DFT results

crystal  space group  system  measured  functional  theoretical band-gap energy [eV]
C4NbW3  Amm2  -  -  DFT-LDA  0.00
AuCuAl2Se4  I-4  +3.38% shear strain between [100] and [001]  -  HSE  1.75
Au2GaAlSe4  I-42m  -  -  B1WC  0.30
BiPS2I2  Pm  -  -  r²SCAN  1.04
stannite-type Cu2GeTe4Zn  -  uniaxial strain ε = -3% along [110]  -  HSE  0.30
SrNbNO2  I4cm  +0.5% uniaxial strain along [110]  unstrained SrNbNO2 (alloy, I4/mcm): band gap 1.9 eV (optical absorption edge)  r²SCAN0  3.75
BiN2F5  Immm  +3.6% shear strain between [010] and [100]  -  HSEsol  4.37
BrClI2Rb2  Cm  +2.25% [001]/[010] shear strain  -  r²SCAN  2.26